First-principles data

hexagonal antiperovskite NaBa$_3$N by GGA-PBE => calculated band gap E$_g$ 0.00 eV; vs experiment: band gap 0 eV (metallic, no gap)
Ca$_5$V$_2$N$_6$ in C2/m by HSE => calculated band gap E$_g$ 1.27 eV
HfP$_2$S$_6$ in Fdd2 by HSE => calculated band gap E$_g$ 3.24 eV
LiAlPoTe in I212121 by DD-r²SCANH with spin-orbit coupling => calculated band gap E$_g$ 2.60 eV
Ra$_3$(O$_2$)F$_4$ in C2/m by HSE => calculated band gap E$_g$ 4.76 eV
ZrNH in F$\bar{4}$3m by r²SCAN+rVV10 => calculated band gap E$_g$ 2.10 eV
Sr$_2$AgSb in Fm$\bar{3}$m by HSE => calculated band gap E$_g$ 0.28 eV
strontium metaphosphate (SrP$_2$O$_6$) in C2 by evGW0 => calculated band gap E$_g$ 9.11 eV; vs experiment: SrP2O6 (amorphous): optical gap 6.8 eV (VUV transmission edge)
CdVBr$_4$ in P2/m by HSE => calculated band gap E$_g$ 3.13 eV
LiMgCuSi in F$\bar{4}$3m by GGA-PBE => calculated band gap E$_g$ 0.00 eV
tetragonal BaTiO3 in P4mm by HSE => calculated band gap E$_g$ 3.31 eV; vs experiment: band gap 3.3 eV (perovskite, approximate)
calcium magnesium carbonate (CaMg(CO$_3$)$_2$) in R32 by HSE => calculated band gap E$_g$ 7.03 eV